DFT results

Within PW91, a (010)-oriented surface of InGaN2 (Pmc21) (17.5 Å thick) (remark: doubtful: it includes the strain energy of another functional's geometry) is found to have a surface energy σ of 1.48 J m-2. Within LDA, a (110)-oriented surface of FeCoNi2 (Pmmm) (4.0 Å thick) (remark: doubtful: it includes the strain energy of another functional's geometry) is found to have a surface energy σ of 2.98 J m-2. Sn on the As site (4-fold site) in YCuAs2 (P4/nmm) (on 1 of 16 sublattice sites) was studied in LDA, where its DOS within ~0.4 eV of EF equals 0.305 states/eV per atom. Within optB88-vdW, a neutral Se vacancy (next to 1 Hf and 2 Ti) in Hf2TiSe6 (C2/m) (27-atom cell) is found to have a DOS within ~0.4 eV of EF of 0.389 states/eV per atom. Cu substituting for Hg in wurtzite HgS (P63mc) (1 in 18) was studied in HSEsol, where its total magnetization of the cell equals 2.999 μ_B and its max. atomic spin moment ms equals 0.302 μ_B. SnPb3Ge2Si2 (Fmm2) was studied in LDA, where its ρ equals 6.816 g cm⁻³, its mean nearest-neighbor separation equals 2.533 Å, its lattice parameter a equals 7.785 Å, its b equals 8.873 Å, its c-axis length equals 13.29 Å and its Sn–neighbour distance averaged over the 4 closest atoms equals 2.771 Å. A (11-20)-oriented surface of NbBSi2 (R3m) (6.2 Å thick) was studied in PBEsol, where its surface energy σ equals 1.47 J m-2. Within PBE, CrTiN2 (P4/mmm) is found to have a max. atomic spin moment ms of 2.402 μ_B. Within PBE, Zr2Co2BiSb (R3m) is found to have a theoretical maximum gap around the Fermi energy of 0.968 eV and a theoretical HOMO-LUMO gap of 0.968 eV. Within PBE, KInP2S7 (C2) is found to have a lattice parameter a of 8.908 Å, a b of 10.15 Å and a c-axis length of 6.805 Å. Experiment gives it a = 8.751, b = 9.969 Å (X-ray diffraction, on the paper's own axes). Within PET-OMAD-S+D3(BJ) (machine-learned potential), a two-dimensional structure of CdZnBr4 (C2/m) (1L) is found to have an energy of cleavage of 0.32 J m-2. Within PBEsol, a neutral Ti vacancy defect (site 1 of 2) in HfZrTi2O8 (Cm) (36 atoms per supercell, pure elements as reference) is found to have an E_form of 16.25 eV. Within PBEsol, a (001)-oriented surface of FeB-type titanium monosilicide (5.0 Å thick) is found to have a surface energy σ of 2.63 J m-2. Pb substituting for In (site 4 of 4) in In4Se3S (C2/m) (6.25% Pb) was studied in PBEsol+D3 (remark: doubtful: the moment doesn't fit the electron count, so bands are partly filled on this k-mesh), where its total magnetization of the cell equals 0.717 μ_B and its max. atomic spin moment ms equals 0.162 μ_B. Within PET-OMat-S (machine-learned potential), a (10-10)-oriented surface of actinium nitride (P63mc) (7.3 Å thick) is found to have a surface energy σ of 0.61 J m-2. A neutral F vacancy (site 2 of 3) in Mg3FeF8 (Cmmm) (24-atom cell) was studied in PBEsol, where its total magnetization of the cell equals 7.073 μ_B and its max. atomic spin moment ms equals 3.308 μ_B. Within PET-OMat-S (machine-learned potential), Hf2ZrTiO8 (I-42m) is found to have a mean atomic volume of 11.2 Å^3/atom. CuSnO2 (Pm) was studied in SCAN, where its DOS within ~0.4 eV of EF equals 0.334 states/eV per atom. Within r2SCAN, a (10-10)-oriented surface of PtAu (R-3m) (6.5 Å thick) is found to have a DOS within ~0.2 eV of EF of 0.805 states/eV per atom. Within RPBE, CsZnBr3 (P63/mmc) is found to have a stiffness matrix element C33 of 41.73 GPa, a stiffness matrix element C44 of 3.59 GPa, a polycrystalline Poisson's ratio ν (Hill average) of 0.314, a polycrystalline longitudinal elastic wave velocity vl of 2.412 km/s, an isotropic aggregate VS of 1.257 km/s and an elastic Debye temperature θD of 127.8 K. A (11-20)-oriented surface of GaAl4Sb5 (R3m) (8.7 Å thick) was studied in r2SCAN, where its ionization energy equals 5.05 eV. Within PBEsol, Ga2Al2GeO8 (C2/m) is found to have a G_VRH of 90.59 GPa, an E_Hill of 230.5 GPa and a hole effective mass mh* harmonically averaged over directions of 2.951 mₑ. Within PET-OMat-S+D3(BJ) (machine-learned potential), AlGa3Sb2Bi2 (C2) is found to have a bulk modulus of 46 GPa. Within PBEsol, TiPdSi2 (P21/m) is found to have a lattice parameter a of 4.861 Å, a b of 3.513 Å, a c-axis length of 6.890 Å and a β (conventional cell) of 93.34 °.